Calculated properties

Task: estimate the r2SCAN+D3(BJ) result for the (100) surface of Ti<sub>2</sub>Ag intermetallic in I4/mmm (7.3 Å thick).
Answer: WF 3.46 eV

Task: estimate the rVV10 result for the neutral Ta self-interstitial in tantalum tin platinum selenide (TaSnPt<sub>2</sub>Se<sub>8</sub>) in Pm (24 atoms per supercell).
Answer: electronic density of states near the Fermi level (within about 0.4 eV) 0.403 states/eV per atom

Q: What does r2SCAN give for the (001) surface of nickel antimonide (Ni<sub>8</sub>Sb) in I4/mmm (3.6 Å thick)?
A: The surface formation energy is 1.98 J m⁻².

Q: What does r2SCAN give for Cd substituting for Cu in YCu2Zn3 in P6/mmm (1 in 12)?
A: The a-axis length is 5.140 Å, the length of lattice vector c is 4.176 Å, the average bond length at the dopant site (6 nearest neighbors) is 2.664 Å and the ΔV<sub>atom</sub>/V<sub>atom</sub> is 1.849 %.

Task: estimate the PBEsol+DMFT result for the (11-20) surface of tungsten molybdenum chromium nitride (WMo<sub>2</sub>CrN<sub>4</sub>) in P-6m2 (4.2 Å thick).
Answer: calculated electronic band gap 0.00 eV

Q: What does HSE06 give for the (110) surface of chalcopyrite BeGeN<sub>2</sub> (8.9 Å thick)?
A: The ionisation energy is 6.74 eV.

Q: What does HSE06 give for a neutral Ir vacancy in IrPt3 in Pm-3m (32-atom cell, Ir-rich) (remark: doubtful: it includes the strain energy of another functional's geometry)?
A: The defect formation enthalpy ΔH<sub>f</sub> is 0.59 eV.

Task: estimate the PBEsol result for a neutral Au-on-Zn antisite in TiAuZn<sub>2</sub> intermetallic in Fm-3m (32 atoms per supercell).
Answer: electronic density of states near the Fermi level (within about 0.4 eV) 0.752 states/eV per atom

Q: What does HISS give for CoIrPt<sub>4</sub>Al<sub>8</sub> intermetallic in C2/m?
A: The calculated electronic band gap is 0.00 eV.

Q: What does PET-OMat-S (machine-learned potential) give for ordered Hg<sub>2</sub>NI<sub>0.25</sub>Cl<sub>0.75</sub> in P-3m1?
A: The Debye temperature Θ<sub>D</sub> from the average sound velocity is 150.8 K.

Task: estimate the LDA result for In on the Bi site in barium bismuth oxide (Ba<sub>3</sub>BiO) in Pm-3m (1 in every 8 substituted) (remark: doubtful: it includes the strain energy of another functional's geometry).
Answer: substitution energy E<sub>sub</sub> 0.82 eV

Task: estimate the SOGGA result for Pt4Ag2Se3S3 in P3m1.
Answer: calculated electronic band gap 0.00 eV

Task: estimate the DD-r2SCANH result for rutile SnO2 in P42/mnm.
Answer: calculated widest DOS gap near the Fermi level E<sub>F</sub> 3.711 eV and calculated ε(lowest unoccupied) − ε(highest occupied) 3.711 eV
In the lab, SnO2 (P42/mnm) shows a band gap of 3.6 eV (0 K).

Task: estimate the LDA result for a neutral Ge monovacancy in Ti<sub>3</sub>Mo<sub>3</sub>Ge<sub>2</sub>Si in P31m (27 atoms per supercell, pure elements as reference) (remark: doubtful: it includes the strain energy of another functional's geometry).
Answer: defect formation enthalpy ΔH<sub>f</sub> 3.56 eV

Task: estimate the r2SCAN result for a neutral O monovacancy (site 4 of 7) in magnesium zinc oxide (Mg<sub>2</sub>Zn<sub>5</sub>O<sub>7</sub>) in Cm (28 atoms per supercell).
Answer: calculated widest DOS gap near the Fermi level E<sub>F</sub> 2.291 eV and calculated ε(lowest unoccupied) − ε(highest occupied) 2.291 eV

Task: estimate the r2SCAN result for Cu on the Mg site in magnesium vanadium oxide (MgV<sub>2</sub>O<sub>4</sub>) in I4<sub>1</sub>/amd (1 in every 4 substituted) (remark: not the ground state).
Answer: electronic density of states near the Fermi level (within about 0.4 eV) 0.508 states/eV per atom, spin polarization ratio near the Fermi energy 99.50 %, net spin magnetic moment per cell 15 μ_B and maximum site-projected spin moment 1.560 μ_B

Q: What does r2SCAN+SOC give for a neutral Y interstitial in Y2PdAg in P4/mmm (32-atom cell, from the pure elements) (remark: doubtful: it includes the strain energy of another functional's geometry)?
A: The defect formation enthalpy ΔH<sub>f</sub> is 3.58 eV.

Q: What does HSEsol give for the (100) surface of Hf<sub>2</sub>Co<sub>2</sub>In intermetallic in P4/mbm (3.5 Å thick)?
A: The WF is 3.55 eV.

Task: estimate the r2SCAN result for a neutral Ga monovacancy in Sr<sub>5</sub>Ga<sub>2</sub>Sn intermetallic in Fmmm (32 atoms per supercell).
Answer: electronic density of states near the Fermi level (within about 0.4 eV) 0.733 states/eV per atom

Task: estimate the PBEsol result for Fe on the Pt site (site 2 of 5) in VPt<sub>12</sub>Pd<sub>3</sub> intermetallic in P4/mmm (4.17% Fe doping).
Answer: spin polarization ratio near the Fermi energy -2.77 %, net spin magnetic moment per cell 5.721 μ_B and maximum site-projected spin moment 3.324 μ_B

Task: estimate the HSE06 result for CaCO<sub>3</sub> (calcium carbonate) in P-1.
Answer: a-axis length 3.854 Å, unit-cell edge length b 5.045 Å, length of lattice vector c 6.640 Å, ρ<sub>calc</sub> 2.706 g/cm³, average nearest-neighbor distance 1.491 Å and shortest interatomic contact 1.272 Å
When CaCO3 (calcite, R-3c) is measured, the density is 2.71 g/cm³ (at STP).

Q: What does HSE06 give for Er on the La site in orthorhombic lanthanum gallium oxide in Pnma (1 in every 8 substituted) (remark: doubtful)?
A: The calculated widest DOS gap near the Fermi level E<sub>F</sub> is 5.505 eV.
Experiment gives undoped LaGaO3 (Pnma) a band gap of 4.4 eV.

Q: What does LDA give for a (110) thin film of PtZnIn intermetallic (thickness of about 11 Å, with substitution of the outermost In by Al) (remark: doubtful: the k-mesh, or the interpolation on it, may be too coarse)?
A: The WF is 4.31 eV.

Task: estimate the rVV10 result for MoTlOI<sub>4</sub> in C2 (remark: not the ground state).
Answer: net magnetic moment μ 0.14 Bohr magnetons per atom